First-principles data

When a neutral vacancy on the oxygen sublattice (2-fold site) in Al5N3O3 [Pmm2] (44-atom cell) is calculated with HSE, the calculated widest band gap in the vicinity of the Fermi level is 3.487 eV and the calculated energy separation between the highest filled and lowest empty states is 3.487 eV.
When neutral interstitial hydrogen in MgZrSi2O7 [C2] (33-atom cell) is calculated with GGA-PBEsol, the calculated widest band gap in the vicinity of the Fermi level is 4.478 eV and the calculated energy separation between the highest filled and lowest empty states is 0.021 eV.
We ran M05-2X on kesterite Cu2ZnSnSe4 [I-4] and found that its calculated widest band gap in the vicinity of the Fermi level is 3.451 eV and its calculated energy separation between the highest filled and lowest empty states is 3.451 eV. Experiment gives Cu2ZnSnSe4 (I-4) a band gap of 1.0 eV.
When SnSi5 [P1] is calculated with r²SCAN, the calculated widest band gap in the vicinity of the Fermi level is 0.339 eV and the calculated energy separation between the highest filled and lowest empty states is 0.339 eV.
We ran r²SCAN+D3(BJ)-ATM on a neutral S vacancy (next to 6 Ba) in Ba3SnS4 [Pmm2] (32-atom cell) (remark: doubtful: the moment doesn't fit the electron count, so bands are partly filled on this k-mesh) and found that its calculated widest band gap in the vicinity of the Fermi level is 0.753 eV and its calculated energy separation between the highest filled and lowest empty states is 0.000 eV.
We ran r²SCAN on neutral interstitial hydrogen in HgMnF6 [R-3] (32-atom cell) and found that its calculated widest band gap in the vicinity of the Fermi level is 1.222 eV and its calculated energy separation between the highest filled and lowest empty states is 0.868 eV.
When a zinc substitutional on aluminum (site 2 of 2) in Ga3Al4N7 [R-3m] (6.25% Zn) is calculated with HSE, the calculated widest band gap in the vicinity of the Fermi level is 3.204 eV, the calculated energy separation between the highest filled and lowest empty states is 0.000 eV, the net μ_spin per cell is 1 μ_B and the highest spin moment of any atom is 0.168 μ_B.
We ran HSE on Ru substituting for In in hexagonal InGaO3 [P63/mmc] (1 in 6) (remark: doubtful: the moment doesn't fit the electron count, so bands are partly filled on this k-mesh) and found that its calculated widest band gap in the vicinity of the Fermi level is 0.910 eV, its calculated energy separation between the highest filled and lowest empty states is 0.000 eV, its net μ_spin per cell is 1.5 μ_B and its highest spin moment of any atom is 0.944 μ_B. As measured, undoped InGaO3 (β-Ga2O3 type, C2/m) has a band gap of 3.3 eV (approximate).